Simulation summary

Within r2SCAN+U, CsWF4 [No. 123] is found to have a volume of 19.5 Å³ per atom.

Within r2SCAN, LiClO4 (lithium perchlorate) [No. 63] is found to have a volume of 11.4 Å³ per atom. Experimentally, LiClO4 (Pnma) has a volume of 11.91 Å³/atom (173 K, diffraction).

Within r2SCAN+rVV10, Tl5O2I [No. 11] is found to have a volume of 26.5 Å³ per atom.

VGaB2 [No. 156] was studied in r2SCAN, where its volume equals 10.6 Å³ per atom.

Within PBE, K2TiOS2 [No. 9] is found to have a volume of 23.4 Å³ per atom.

Within r2SCAN+rVV10, CsNa2Bi [No. 194] is found to have a volume of 34.6 Å³ per atom.

Within r2SCAN+rVV10, Ba2Mn4SbP3 [P4mm] is found to have a volume of 22.5 Å³ per atom.

Within r2SCAN, MgCoH3 [No. 167] is found to have a volume of 7.2 Å³ per atom.